First-principles data

Ga2AlAs2Bi (P3m1), on the lattice of Ga2AlAs2Sb / LDA / theoretical band gap 0.00 eV
orthorhombic Na2PdS2 (Cmc21) / HSE / theoretical band gap 2.04 eV
MgSnS2 (P4/nmm), on the lattice of MgSnSe2 / N12-SX / theoretical band gap 1.60 eV
8H-silicon carbide, (11-20) biaxial strain, ε = -2.4% / mBJ / theoretical band gap 2.41 eV [experiment: unstrained SiC (8H, P63mc): band gap = 2.86 eV (indirect, exciton gap)]
monoclinic BaTi2O5 (barium dititanate) (C2/m), strained +3.38% in shear between [100] and [010] / HSE (remark: doubtful: the cells may differ in a second way, such as a distortion that only some of them made, so their differences needn't come from the stated change) / theoretical band gap 3.53 eV [experiment: unstrained BaTi2O5 (C2): band gap = 3.4 eV (single crystal, optical absorption edge)]
hexagonal InLiO2 (P63/mmc), keeping the YLiO2 lattice / LDA / theoretical band gap 1.48 eV [experiment: unstrained InLiO2 (tetragonal, I41/amd): band gap = 4.0 eV (powder, UV-vis diffuse reflectance)]
tetragonal CaAc2O4 (I4/mmm) / HSE / theoretical band gap 4.05 eV
tetragonal Ti2WAl2 (P4/mbm) / HSE12s / theoretical band gap 0.00 eV
orthorhombic Li8SnPbO8 (Amm2) / RS-DDH / theoretical band gap 4.53 eV
rhombohedral Sc2SeTe2 (R-3m), (0001) biaxial strain, ε = +1.6% / r2SCAN+rVV10 / theoretical band gap 0.60 eV
orthorhombic Mg2PtO4 (Cmmm) / r²SCAN / theoretical band gap 2.26 eV
rhombohedral SnCdSeTe (R3m), keeping the SnGeSeTe lattice / HISS / theoretical band gap 0.00 eV
monoclinic CoNi2Ag3Pt6 (Pm) / r²SCAN / theoretical band gap 0.00 eV
Zr2N2O (I4/mmm), +1% biaxial strain in the (100) plane / DSH / theoretical band gap 3.40 eV
tetragonal Ir8Ni (I4/mmm), at a pressure of 5 GPa / GGA-PBEsol / theoretical band gap 0.00 eV
C18H12P4 (P-1) / r2SCAN+D4+SOC / theoretical band gap 0.91 eV
monoclinic La3YAu4Si4 (C2/m) / BLYP / theoretical band gap 0.00 eV
tetragonal ordered Ge0.5Sn0.5Te (P4/mmm), strained +4.5% in shear between [001] and [110] / r²SCAN / theoretical band gap 0.00 eV
tetragonal Li5CoSeO2 (P4/mmm) / DD-r2SCANH (remark: doubtful: the k-points may have missed a band edge, or a crossing of bands) / theoretical band gap 3.38 eV
tetragonal BaAg2GeSi (I4mm) / HSE / theoretical band gap 0.00 eV
rhombohedral Pt5Au3 (R-3m) / r²SCAN / theoretical band gap 0.00 eV
LiLuRhSb (F-43m) / r2SCAN+SOC / theoretical band gap 0.78 eV
monoclinic ordered Al0.25Ga0.75P0.5As0.5 (Cm) / GLLB-SC / theoretical band gap 2.06 eV
tetragonal CaSO4 (calcium sulphate) (I41/a), keeping the CaSeO4 lattice / GW (G₀W₀@PBE) / theoretical band gap 8.35 eV
Si2GeC3 (Cm), Cm order with 50% unlike pairs / AM05 / theoretical band gap 1.94 eV
monoclinic Cu2SiSe3 (Cc), (100)-plane biaxial strain: +4.5%, cell clamped out of plane / HSE / theoretical band gap 1.07 eV
triclinic AlIn2Se3 (P1), +3.6% uniaxial strain parallel to [010] / GW (G₀W₀@r2SCAN) / theoretical band gap 1.80 eV
orthorhombic PbSiGe2 (Amm2), keeping the SnSiGe2 lattice / M06-SX / theoretical band gap 0.00 eV
triclinic ordered RbSbTe0.5Se1.5 (P1) / B3LYP / theoretical band gap 2.40 eV
A15 V3Ge, +1.5% uniaxial strain parallel to [110] / HSE / theoretical band gap 0.00 eV [experiment: unstrained V3Ge (A15, Pm-3n): band gap = 0 eV (a metal, no gap)]
TbMnSb2 (P4/nmm) / r²SCAN (remark: doubtful: the cell isn't fully relaxed) / theoretical band gap 0.00 eV
monoclinic Sn3Se2Te (P2/m), keeping the Ge3Se2Te lattice / HSE / theoretical band gap 0.00 eV